First-principles data

- α-MoSi2 (space group I4/mmm), (110) surface: r²SCAN vacuum work function 4.09 eV; vs expt.: MoSi2 (I4/mmm): work function 4.73 eV
- GaFeBi₂O₆ (space group R3): r²SCAN+U bulk modulus K 113 GPa
- TaTiSe (space group P4/nmm): r²SCAN+rVV10 D_calc 9.21 g/cc, energy above the convex hull of competing phases 20 meV/atom, crystal binding energy relative to isolated atoms 6.18 eV/atom, DOS at E_F 0.55 per eV per atom
- Zn₄CsP₃ (space group P4/mmm): the study of doping limits (r²SCAN, against HSE06's band edges) upper limit of the Fermi level under n-type doping, measured down from the CBM -0.23 eV, E_F − E_V at the p-type doping limit -0.31 eV
- PdSr₃As₂ (space group Pnma), silver interstitial: the study of a defect (r²SCAN+rVV10, against HSE06's band edges) defect formation energy at mid-gap under the most favorable growth conditions 1.49 eV, energy to form the interstitial from its elemental reservoir at a mid-gap Fermi level 1.49 eV
- Sn₃Ru₂La₃ (space group Cmcm): r²SCAN formation energy per atom -0.59 eV/atom
- Al₂Cu₅Pt (space group P4̄m2): r²SCAN V/N 12.6 Å3/atom
- double perovskite CaSr₂TeO₆: a hybrid's calculation of manganese's light (HSE06 ΔSCF on r²SCAN+U's structure, scaled to measurement) Mn²⁺ emission energy 2.283 eV